Simulation summary

hexagonal Al$_2$B$_2$N$_3$P [P-6m2, No. 187] by optB88-vdW -> heat of formation 0.9 eV per atom
orthorhombic Cr$_2$OSeI$_2$ [Pmm2, No. 25] by rev-vdW-DF2 -> V/N 24 A^3/atom
alpha-Ta$_5$Si$_3$ [I4/mcm, No. 140], +1.6% equibiaxial strain in (001) by PET-OMAD-S (machine-learned potential) -> strain energy E$_s$ 9.652 meV/atom, mean in-plane stress σ$_∥$ (positive = tensile) 5.993 GPa
Cd2SeTe [P3m1], -1.5% biaxial strain in the (11-20) plane, other dimensions held by LDA (remark: doubtful: the gap is so narrow that the bands may be crossed or inverted) -> calculated electronic band gap 0.1 eV
vanadium telluride (VTe$_2$), atomically thin sheet, in-plane uniaxial ε = +0.75%, ⊥ shortest lattice translation by GGA-PBE (remark: doubtful) -> density of electronic states g(E) within roughly 0.2 eV on either side of the Fermi level 0.622 states/eV per atom, spin polarization ratio near the Fermi energy 14.53 %
Ba3TaHf2O9 [P4/mmm] by SevenNet-0 (machine-learned potential) -> heat of formation -3.3 eV per atom
NiAl7 [Cmmm], -3% uniaxial strain along [100] by GGA-PBE -> unit-cell parameter a 7.441 Å, unit-cell parameter b 11.92 Å, lattice constant c 2.777 Å, density ρ 3.339 g cm⁻³, mean NN distance 2.613 Å, d$_{min}$(Al–first shell) 2.544 Å
MoGeSi [I4mm], +3% biaxial strain in the (001) plane by GGA-PBEsol -> strain energy E$_s$ 32.20 meV/atom, mean in-plane stress σ$_∥$ (positive = tensile) 11.44 GPa
tetragonal strontium nitride (SrN$_2$) [I4/mmm, No. 139] by GGA-PBEsol -> unit-cell parameter a 3.776 Å, lattice constant c 6.230 Å, density ρ 4.322 g cm⁻³, mean NN distance 1.663 Å; vs measured: a = 3.805, c = 6.296 Å (298 K, powder X-ray diffraction)
rhombohedral cesium bismuth niobium iodide (Cs$_4$BiNbI$_{12}$) [R-3m, No. 166] by GGA-PBE -> unit-cell parameter a 8.634 Å, lattice constant c 41.82 Å, density ρ 4.348 g cm⁻³, mean NN distance 3.169 Å
HfWCSi [R3m] by GGA-PBEsol -> density of electronic states g(E) within roughly 0.2 eV on either side of the Fermi level 0.413 states/eV per atom, average v$_F$ 3.900 10⁵ m/s
Li2H2OS [Pm] by PBE0@PBE -> calculated electronic band gap 5.4 eV
monoclinic tungsten molybdenum oxide (WMoO$_6$) [P2$_1$/m, No. 11] by GGA-PBE -> V/N 14 A^3/atom
BN [P-6m2], +2% biaxial strain in the (0001) plane by rev-vdW-DF2 (remark: without LO-TO splitting) -> highest phonon wavenumber at q = 0 (without LO–TO splitting) 1242 cm^-1; vs measured: unstrained BN (hexagonal, P63/mmc): highest zone-centre phonon = 1370 cm⁻¹ (Lorentz oscillator parameters from literature infrared data)
tetragonal chromium phosphide (Cr$_3$P) [I-42m, No. 121], -3% equibiaxial strain in (110) by r²SCAN -> calculated electronic band gap 0.0 eV
orthorhombic BiAlPAs [Pmm2, No. 25] by revTPSS -> average v$_F$ 5.674 10⁵ m/s
RuFe3C4 [R3], -2.25% biaxial strain in the (11-20) plane, other dimensions held by AM05 -> calculated smallest direct gap 0.405 eV
orthorhombic SbNbCl$_8$ [Cmmm, No. 65] by PBE+D3(BJ) -> heat of formation -1.0 eV per atom
CdHgZnSe3 [Imm2] by PET-OMat-S (machine-learned potential) -> V/N 28 A^3/atom
MgZn6O7 [Imm2] by PBE+D3(BJ) -> transverse wave speed c$_T$ in a polycrystalline solid 2.707 km s⁻¹, Θ$_D$ (elastic) 395.9 K
Sn2Ge3Si3 [Cm] by r²SCAN -> heat of formation 0.1 eV per atom
orthorhombic Mn-Fe-Co-Pd compound MnFeCo$_3$Pd$_3$ [Pmmm, No. 47], sheared by +1.5% between the [100] and [001] axes by LDA -> density of electronic states g(E) within roughly 0.2 eV on either side of the Fermi level 1.272 states/eV per atom, spin polarization ratio near the Fermi energy -2.84 %, max. atomic spin moment m$_s$ 2.849 μ_B, strain energy E$_s$ 1.182 meV/atom, stress in shear 2.111 GPa
4H-ZnS [P6$_3$mc, No. 186] by rSCAN -> calculated electronic band gap 2.8 eV; vs measured: band gap = 3.85 eV (4H)
HfZrTaN3 [P21/m] by GGA-PBE -> density ρ 11.86 g cm⁻³, mean NN distance 2.225 Å, unit-cell parameter a 5.550 Å, unit-cell parameter b 3.179 Å, lattice constant c 7.819 Å, angle β between the conventional lattice vectors a and c 90.27 °